Computed values

compound & space group & system & theory & remark & calculated E$_{gap}$ [eV] & experiment \\
\hline
Ca$_{3}$PbSnAs$_{2}$Se$_{2}$ & P$\bar{3}$m1 & - & hybrid DFT (HSE06) & - & 0.65 & - \\
Fe12O13 & P1 & - & r2SCAN+U+rVV10 & - & 0.21 & - \\
Sm(SeO$_{4}$)(OH) & P$\bar{1}$ & - & r2SCAN+rVV10 & 4f levels left out & 4.19 & - \\
ordered SnSe$_{0.75}$S$_{1.25}$ & R3m & - & DFT (r2SCAN) & - & 0.96 & SnSe0.75S1.25 (alloy, P-3m1): optical gap 1.71 eV (300 K, piezoreflectance) \\
Nb10Si6P & P-31m & no spin & DFT (r2SCAN) & - & 0.00 & - \\
ordered Mg$_{0.25}$Cd$_{0.75}$S & Pmn2$_{1}$ & - & an optimally tuned hybrid with spin-orbit coupling & - & 3.44 & - \\
Ca$_{3}$(PO$_{4}$)$_{2}$ & P2$_{1}$/c & - & hybrid DFT (HSE06) & - & 6.55 & - \\
Ba$_{5}$BeTa$_{24}$O$_{66}$ & P1 & - & hybrid DFT (HSE06) & - & 4.96 & - \\
TlCrGeSeS$_{3}$ & P2$_{1}$/m & - & hybrid DFT (HSE06) & - & 0.66 & - \\
monoclinic KYGeS₃ & P2₁/m, #11 & - & r2SCAN+rVV10 & - & 1.92 & - \\
Rb2Nb6P3S6 & P-62m & - & DFT (r2SCAN) & - & 0.00 & - \\
AsP$_{3}$S$_{6}$ & P2$_{1}$/m & - & HSE06+D3 & - & 3.04 & - \\
Tl$_{2}$WO$_{4}$ & C2/m & - & r2SCAN+rVV10 & - & 3.40 & - \\
Ag$_{3}$Sc$_{2}$V$_{3}$O$_{12}$ & Ia$\bar{3}$d & - & hybrid DFT (HSE06) & - & 3.72 & - \\
Sr$_{3}$YAlNb$_{4}$SiO$_{14}$ & P2$_{1}$ & - & hybrid DFT (HSE06) & - & 2.35 & - \\
Mg$_{11}$RuW$_{12}$O$_{48}$ & P2 & - & r2SCANh & - & 1.79 & - \\